Calculated properties

A (10-10) slab of low quartz (SiO2) (10.0 Å thick layer) was studied in HSE06+D3(BJ), where its theoretical minimum direct band gap equals 5.623 eV. In the lab, bulk SiO2 (P42/mnm) shows an optical gap of 8.75 eV (single crystal, 290 K, optical absorption threshold).